{"compound": "Ta₂WCN₂", "space_group": "Amm2, #38", "method": "MACE-MPA-0 (machine-learned potential)", "volume [A^3/atom]": 10.7}
{"compound": "boron arsenide", "space_group": "Fmm2, #42", "method": "rVV10", "volume [A^3/atom]": 19.5, "experimental value": "BAs (F-43m): volume = 13.63 Å³/atom (diffraction)"}